Simulation summary

We ran hybrid DFT (HSE06) on Ba<sub>3</sub>GeSe<sub>5</sub> [I4/mcm] and found that its computed energy band gap is 1.79 eV.
When Sn<sub>2</sub>ZrS<sub>4</sub>Se<sub>2</sub> [P3m1] is calculated with rVV10, the bulk modulus B<sub>0</sub> is 36 GPa.
When LiAg<sub>2</sub>Al [Fm-3m] is calculated with optB88-vdW, the cell volume per atom is 15.8 Å³ per atom. Experiment gives it a volume of 15.74 Å³/atom (diffraction).
We ran DFT (r2SCAN) on TiCo<sub>4</sub>Al<sub>3</sub> [I4/mmm] and found that its enthalpy of formation is -0.56 eV/atom.
When SrCaAu2P2 [Imm2] is calculated with r²SCAN+SOC, the cell volume per atom is 21.9 Å³ per atom.
When Ta<sub>4</sub>Cr<sub>3</sub> [P6/mmm] is calculated with PET-OMat-S (machine-learned potential), the bulk modulus B<sub>0</sub> is 222 GPa.
We ran hybrid DFT (HSE06) on MnHfF<sub>6</sub> [R-3] and found that its net spin moment is 0.62 μ_B/atom.
When WIr<sub>2</sub>Ni [P4/mmm] is calculated with SOGGA, the N(E) within ~0.2 eV of E<sub>F</sub> is 0.978 states/eV per atom and the mean magnitude of the group velocity on the Fermi surface is 2.895 10⁵ m/s.
We ran rVV10 on SnWMoS<sub>6</sub> [Cm] (ε_[010] = +2%, uniaxial) and found that its lowest zone-centre optic mode frequency (negative when imaginary) is 37.99 1/cm.
We ran PET-MAD-S 1.6 (machine-learned potential) on Mg3Hg2ZnS6 [P3m1] and found that its enthalpy of formation is -1.06 eV/atom.
We ran hybrid DFT (HSE06) on Ca2GeTe2F2 [P-4m2] (remark: without LO-TO splitting) and found that its highest-frequency Γ mode without LO–TO splitting is 289 1/cm.
When W3VCN [Imm2] (+3% biaxial strain in the (010) plane) is calculated with r²SCAN+rVV10, the N(E) within ~0.2 eV of E<sub>F</sub> is 0.404 states/eV per atom.
When Ba2SbH [P4/nmm] is calculated with TASK, the computed smallest valence-to-conduction band gap at the same k-point is 1.667 eV.
We ran hybrid DFT (HSE06) on NbMoN [P4/nmm] and found that its enthalpy of formation is -0.87 eV/atom.
We ran DSH on NaYO<sub>2</sub> [P6<sub>3</sub>/mmc] (+2% axial strain along [11-20] at fixed cross-section) and found that its computed energy band gap is 6.95 eV.
We ran r²SCAN+SOC on PtSnTe<sub>3</sub>S [P3m1] and found that its N(E) within ~0.2 eV of E<sub>F</sub> is 0.484 states/eV per atom.
When ZrTiNi<sub>2</sub>Ge<sub>4</sub> [P4mm] (at 15 GPa) is calculated with DFT (r2SCAN), the lattice parameter along the a axis is 3.639 angstrom, the c is 8.427 angstrom, the mass per unit volume is 8.139 g/cm^3, the nearest-neighbor distance averaged over all atoms is 2.477 angstrom, the minimum first-shell coordination distance d<sub>min</sub> of Ti is 2.641 angstrom and the maximum distance from Ti to its first-shell neighbors is 2.744 angstrom.
When Ba<sub>2</sub>SrCaAu [P4/mmm] is calculated with vdW-DF-cx, the cell volume per atom is 45.4 Å³ per atom.
We ran DFT (PBEsol) on Sn<sub>3</sub>Si<sub>7</sub> [R3m] (remark: without LO-TO splitting) and found that its highest-frequency Γ mode without LO–TO splitting is 470 1/cm.
We ran hybrid DFT (HSE06) on BaSiF<sub>6</sub> [Fm-3m] and found that its computed energy band gap is 9.07 eV.
When Ir<sub>2</sub>CdGa [P4/mmm] is calculated with MACE-MPA-0 (machine-learned potential) (remark: doubtful: it relaxed to a cell whose proportions differ from the given one's by over 8%), the enthalpy of formation is -0.14 eV/atom.
When CsKOsO<sub>4</sub> [I-4] is calculated with DFT (PBEsol), the CBM effective mass is 3.25 m₀.
We ran PBEsol+DMFT on RhBiS [P213] and found that its maximum PM-phase persistent d-shell moment is 0.030 Bohr magnetons and its largest instantaneous d-shell magnetic moment is 1.168 Bohr magnetons.
When LaTaO<sub>4</sub> [C2/m] is calculated with revPBE0, the computed smallest valence-to-conduction band gap at the same k-point is 6.588 eV.